Formula & Space group & Case & Functional & Remark & Result & lab value \\
\hline
CoTa & No. 194 & (101̄0) surface plane, film 4.3 angstroms in thickness & hybrid DFT (HSE06) & - & magnetic moment 0.7 μB/atom & - \\
Sr2In2Al & C2/m & - & DFT (r2SCAN) & - & density of states within about 0.4 eV of the Fermi level 0.446 states/eV per atom & - \\
Ga₂Se₂Te & No. 109 & Ge(Se), 1 in every 16 substituted & r2SCAN+SOC & doubtful: it includes the strain energy of another functional's geometry & substitution energy 2.4 eV & - \\
CuSe₄Ta₄Te₄ & No. 119 & neutral Cuᵢ, 26-atom simulation cell & DFT (r2SCAN) & - & density of states within about 0.4 eV of the Fermi level 0.511 states/eV per atom & - \\
HfRe₂ & No. 194 & - & DFT (LDA) & - & density of states within about 0.4 eV of the Fermi level 0.882 states/eV per atom & - \\
Ba₂CuSn₃ & No. 69 & neutral Vac(Cu), 24-atom simulation cell & DFT (PBEsol) & - & density of states within about 0.4 eV of the Fermi level 0.490 states/eV per atom & - \\
Al₂IrLa & No. 160 & (112̄0) surface plane, film 10.9 angstroms in thickness & HISS+SOC & doubtful: it includes the strain energy of another functional's geometry & surface energy 1.4 J/m2 & - \\
HfMgPd₂ & No. 225 & - & r2SCAN+rVV10 & - & density of states within about 0.4 eV of the Fermi level 0.557 states/eV per atom & - \\
9M-BaIrO₃ & - & Au(Ir) (site 4 of 4), 1 in every 6 substituted & HISS & - & net spin moment of the cell 4 μB; largest spin moment on one atom 0.922 μB & - \\
C₃Si₅Sn₂ & No. 8 & - & DFT (PBEsol) & - & formation energy 0.3 eV/atom & - \\
β-Li₃O₄Ta & - & Re(Ta), 1 in every 4 substituted & vdW-DF2 & - & theoretical widest gap near the Fermi level 2.593 eV; theoretical gap between filled and empty levels 0.245 eV & undoped Li3O4Ta (C2/c): smallest direct gap 4.85 eV (diffuse reflectance) \\
MgS₃Te₃Zn₅ & No. 156 & neutral Zn(Te) (site 3 of 3), 36-atom simulation cell & DFT (r2SCAN) & - & net spin moment of the cell 1.981 μB; largest spin moment on one atom 0.231 μB & - \\
O₃Sr & No. 41 & (100) surface plane, film 11.7 angstroms in thickness & DFT (PBEsol) & - & electron affinity 1.8 eV & - \\
Mg2VO4 & Fd-3m & Li substituting for V, 12.5% Li & hybrid DFT (HSE06) & - & net spin moment of the cell 4 μB; largest spin moment on one atom 0.952 μB & - \\
BaCF & No. 12 & (010) surface plane, film 6.5 angstroms in thickness & PET-MAD-S 1.6 (machine-learned potential) & - & surface energy 0.6 J/m2 & - \\
Ru2Co3Al5 & P4/mmm & (101) surface, 11.3 Å film & DFT (r2SCAN) & - & density of states within about 0.2 eV of the Fermi level 0.529 states/eV per atom & - \\
Ga₃Mg₂Pd & No. 194 & Al(Ga), 1 in every 18 substituted & DFT (r2SCAN) & - & density of states within about 0.4 eV of the Fermi level 0.242 states/eV per atom & - \\
MgSi₂SrZn₂ & No. 164 & - & MS-PBEl & doubtful: it includes the strain energy of another functional's geometry & formation energy -0.2 eV/atom & - \\
Al₄Ni₃Pb₄Pd & No. 215 & - & DFT (PBEsol) & doubtful & energy of mixing from NiAlPb and PdAlPb in the F-43m structure 2.608 meV/atom & - \\
AuBi₂Pd₃Sb₆ & No. 148 & Pb(Bi), 1 in every 8 substituted & r2SCAN+SOC & doubtful: it includes the strain energy of another functional's geometry & substitution energy 0.0 eV & - \\
ordered Ta₀.₅Nb₂.₅Co₂Cu & No. 139 & - & hybrid DFT (HSE06) & - & formation energy 0.2 eV/atom & - \\
AlSi₂Zr₂ & No. 2 & - & DFT (r2SCAN) & - & density of states within about 0.4 eV of the Fermi level 0.418 states/eV per atom & - \\
Si2C & I-4m2 & Bi substituting for Si (next to 4 C), 1 in 20 & PET-OMat-S (machine-learned potential) & - & substitution energy 3.9 eV & - \\
Ba₂In₃SnZn₄ & No. 115 & - & vdW-DF3-opt1 & - & density of states within about 0.4 eV of the Fermi level 0.430 states/eV per atom & - \\
GaIr₂MoRh₄ & No. 123 & - & DFT (PBEsol) & - & elastic constant C33 474.1 GPa; elastic constant C44 207.6 GPa; highest zone-centre vibration of the computed cell 257.2 cm⁻¹; energy of mixing from MoRh6Ga and MoIr6Ga in the P4/mmm structure 1.694 meV/atom; Poisson's ratio (Hill average) 0.283; longitudinal speed of sound in a polycrystal 5.850 km/s & - \\
EuIrSn₂ & No. 63 & (001) surface plane, film 15.0 angstroms in thickness & DFT (PBEsol) & - & theoretical band gap 0.0 eV & - \\
Ga₂PdSrZn & No. 119 & - & DFT (PBEsol) & - & density of states within about 0.2 eV of the Fermi level 0.532 states/eV per atom; shear modulus (Hill average) 19.56 GPa; Young's modulus (Hill average) 53.68 GPa; elastic constant C11 112.6 GPa; elastic constant C12 27.80 GPa; elastic constant C13 65.53 GPa & - \\
CuScSrTe₃ & No. 11 & - & DFT (PBEsol) & - & lowest optical phonon at the zone centre (negative if imaginary) 35.04 cm⁻¹ & - \\
Bi₉La₂Sr & No. 123 & - & vdW-DF2 & - & density of states within about 0.4 eV of the Fermi level 0.574 states/eV per atom & - \\
HfSn2Se6 & - & sheet & hybrid DFT (HSE06) & - & electron affinity 5.6 eV & - \\
Mg6Zn2Se5STe2 & Fmm2 & - & SevenNet-0 (machine-learned potential) & - & formation energy -1.1 eV/atom & - \\
MnO₄Ti & No. 13 & (001) surface plane, film 9.7 angstroms in thickness & PBEsol+DMFT & not the ground state & largest lasting moment of a d shell in the paramagnet 2.912 μB; largest instantaneous moment of a d shell 3.112 μB & - \\